Computed values

AgBiSeF2 [Cmcm]
functional: GW (G₀W₀@r2SCAN)
theoretical band gap: 3.16 eV

ZrTi2MoGe2 [#99]
functional: HISS
theoretical band gap: 0.00 eV

Ga2InNAs2 [Imm2]
functional: DFT (PBEsol)
theoretical band gap: 0.00 eV

InGa3P3Sb [#156], biaxial ε∥ = -0.8%, (11-20) plane
functional: HSEsol+SOC
remark: doubtful: so small a gap may close between the k-points
theoretical band gap: 0.10 eV

barium orthogermanate (Ba2GeO4) [#139], in the unit cell of Ba2SnO4
functional: rMGGAC
theoretical band gap: 2.97 eV

selenium disulfide (SeS2) [#5]
functional: rev-vdW-DF2
remark: doubtful: it relaxed to a cell whose proportions differ from the given one's by over 8%
theoretical band gap: 1.19 eV

GaAl3N4 [#12], biaxial ε∥ = -1%, (001) plane
functional: hybrid DFT (HSE06)
theoretical band gap: 4.64 eV
measured: GaAl3N4 (alloy, P63mc): band gap 5.2 eV (film, doped, 295 K, photoluminescence)

ScAgO2 [#194]
functional: GW (G₀W₀@PBE)
theoretical band gap: 3.54 eV
measured: ScAgO2 (R-3m): optical gap 3.8 eV (powder, diffuse reflectance)

monoclinic indium tantalate
functional: B3PW91
theoretical band gap: 5.53 eV

As2OSeS [#1]
functional: DFT-LDA
remark: doubtful: it relaxed to a cell whose proportions differ from the given one's by over 8%
theoretical band gap: 0.59 eV

InGeCrF6 [P3], on the lattice of InSnCrF6
functional: LDA+U+SOC
theoretical band gap: 2.06 eV

BaBO3 [P1]
functional: r2SCAN0
theoretical band gap: 6.44 eV